CuAsTe₂ (Pnma) was studied in HSE06 hybrid DFT, where its calculated band gap Eg equals 0.70 eV. WO3 (P6) was studied in HSE06 hybrid DFT, where its calculated band gap Eg equals 3.58 eV. In experiments on WO3 (phase not stated), the band gap is 2.6 eV (direct). Within HSE06 hybrid DFT, Ba₄ZrAs₄ (barium zirconium arsenide) (P2₁/c) is found to have a calculated band gap Eg of 1.54 eV. Ag₂CuPO₄ (P1) was studied in DD-RSH-CAM with spin-orbit coupling, where its calculated band gap Eg equals 2.36 eV. Within r2SCAN+rVV10, Ba₂AuAs (barium gold arsenide) (R3̄m) is found to have a calculated band gap Eg of 0.79 eV. Within HSE06 hybrid DFT, VO2F (Cc) is found to have a calculated band gap Eg of 3.31 eV. Ni2In-type caesium platinide was studied in optB86b-vdW, where its calculated band gap Eg equals 0.76 eV. Within r2SCAN+rVV10, Tm₂TeS₂ (Immm) (remark: 4f levels left out) is found to have a calculated band gap Eg of 2.05 eV. Within r2SCAN meta-GGA, the Hf-Zr-Re compound Hf₂Zr₆Re (R3̄) (NSP calculation) is found to have a calculated band gap Eg of 0.00 eV. Ir₄Ga₅P (iridium gallium phosphide) (Pna2₁) was studied in DFT (PBEsol), where its calculated band gap Eg equals 0.00 eV. KGeTaO₅ (C2/c) was studied in GW (G0W0@r2SCAN), where its calculated band gap Eg equals 5.67 eV. Within HSE06 hybrid DFT, CoSc₂Ta₃O₆F₁₂ (P3̄) is found to have a calculated band gap Eg of 2.29 eV. double perovskite tricalcium tungstate was studied in r2SCANh, where its calculated band gap Eg equals 4.51 eV. As measured, it has a band gap of 3.6 eV (powder, diffuse reflectance). ReRu2IrSi6 (Pbcn) was studied in HSE06 hybrid DFT, where its calculated band gap Eg equals 0.80 eV. Within HSE06 hybrid DFT, BaMgThTiO₆ (Pc) is found to have a calculated band gap Eg of 4.83 eV. TiWSi₄ (titanium tungsten silicide) (P4/mmm) was studied in r2SCAN meta-GGA, where its calculated band gap Eg equals 0.00 eV. Within HSE06 hybrid DFT, Tl2SiTe3 (P21/c) is found to have a calculated band gap Eg of 1.02 eV. ScZr₂Pt₂AgSn₃ (Imm2) was studied in HSEsol, where its calculated band gap Eg equals 0.74 eV. Within HSE06 hybrid DFT, ScAlSe₃ (scandium aluminum selenide) (R3m) is found to have a calculated band gap Eg of 2.10 eV. K₃In₁₃As₁₀ (potassium indium arsenide) (R3m) was studied in HSE06 hybrid DFT, where its calculated band gap Eg equals 0.39 eV. Ge₂SiO₆ (P4₂/mnm) was studied in r2SCAN meta-GGA, where its calculated band gap Eg equals 3.50 eV. Within r2SCAN meta-GGA, SnTa₂TeO₁₀ (P1) is found to have a calculated band gap Eg of 2.96 eV. Within GW (G0W0@r2SCAN), Ca₂Mg₂(CN₂)N₂ (P6₃/mmc) is found to have a calculated band gap Eg of 4.67 eV. ZnPtF₆ (zinc platinum fluoride) (R3̄) was studied in r2SCAN meta-GGA, where its calculated band gap Eg equals 2.71 eV. CdGaPS (R3m) was studied in r2SCANh, where its calculated band gap Eg equals 2.24 eV. dibarium titanate (Fmm2) was studied in r2SCAN meta-GGA, where its calculated band gap Eg equals 2.53 eV. Within r2SCAN+rVV10, Sc₁₅Os₅C₁₉ (scandium osmium carbide) (P1̄) is found to have a calculated band gap Eg of 0.00 eV. Within HSE06 hybrid DFT, scandium orthoarsenate (Cmcm) is found to have a calculated band gap Eg of 5.01 eV. Within HSE06 hybrid DFT, La6O6(O2)5 (C2/m) is found to have a calculated band gap Eg of 1.16 eV. Within HSE06 hybrid DFT, SnGeTe₂ (Pmc2₁) is found to have a calculated band gap Eg of 0.84 eV. TlTmS₂ (thallium thulium sulfide) (R3̄m) was studied in HSE06 hybrid DFT (remark: 4f levels left out), where its calculated band gap Eg equals 1.86 eV. Within HSE06 hybrid DFT, Ag₂MgGeTe₄ (Pc) is found to have a calculated band gap Eg of 1.29 eV.